Simulation summary

Tc (space group Fm3̄m, cubic) | MACE-MPA-0 (machine-learned potential) | atomic volume: 14.7 Å^3/atom; vs experiment: Tc (P63/mmc): volume = 14.30 Å³/atom (diffraction)
AlSc₃N₄(112̄0) slab (space group R3̄m, rhombohedral), film 6.3 angstroms in thickness | SCAN (remark: doubtful: it includes the strain energy of another functional's geometry) | surface energy γ: 2.63 J/m^2
AuMg₃ (space group P6₃/mmc, hexagonal) | revPBE+D3(BJ) | DOS within ~0.2 eV of E_F: 0.291 states/eV per atom
Mg4Se3Te (space group Cm), (010) surface, 8.6 Å film | DFT (LDA) | CBM depth below vacuum: 3.63 eV